{"compound": "AuBiK2", "space_group": "Cmcm, #63", "measured": "a = 10.632 Å (single crystal, single-crystal X-ray diffraction, on the paper's own axes)", "method": "HSE06", "unit-cell parameter a [Å]": 10.73, "b [Å]": 8.029, "cell parameter along the c axis [Å]": 6.731}
{"compound": "C54-Si2Ti", "measured": "a = 4.8, b = 8.27, c = 8.55 Å (quoted from Rosenkranz and Frommeyer, on the paper's own axes)", "method": "r2SCAN", "unit-cell parameter a [Å]": 4.777, "b [Å]": 8.222, "cell parameter along the c axis [Å]": 8.528}